Simulation summary

When Ir2ZnAl (space group Pm-3m) is calculated with GAM, the volume per atom is 13.7 A^3/atom.
We ran PBEsol on Pt<sub>2</sub>AgCu<sub>2</sub> (space group I4mm, No. 107) and found that its volume per atom is 13.9 A^3/atom.
When PbCd2SnSe4 (space group Fmmm) is calculated with PET-OMAD-S (machine-learned potential), the volume per atom is 24.7 A^3/atom.
Experiment gives unstrained TiIr (P4/mmm) a volume of 15.21 Å³/atom (diffraction). We ran LDA on TiIr (space group P4/mmm) (-1.6% uniaxial strain along [110]) and found that its volume per atom is 14.2 A^3/atom.